| Crystal | Space group | System | Functional | Polycrystalline longitudinal sound velocity [km/s] | Speed of sound (shear waves, polycrystal) [km/s] | Debye temperature from elastic constants [K] | expt. |
|---|---|---|---|---|---|---|---|
| rock salt indium monotelluride | - | at p = 1.5 GPa | PET-MAD-S 1.6 (machine-learned potential) | 3.128 | 1.594 | 172.6 | InTe (I4/mcm) at ambient pressure: Debye temperature = 169 K (single crystal, calorimetric, T^3 term of the specific heat) |
| La<sub>2</sub>Pt<sub>8</sub>NiPd | P6/mmm | - | DFT-PBEsol | 4.413 | 2.280 | 291.2 | - |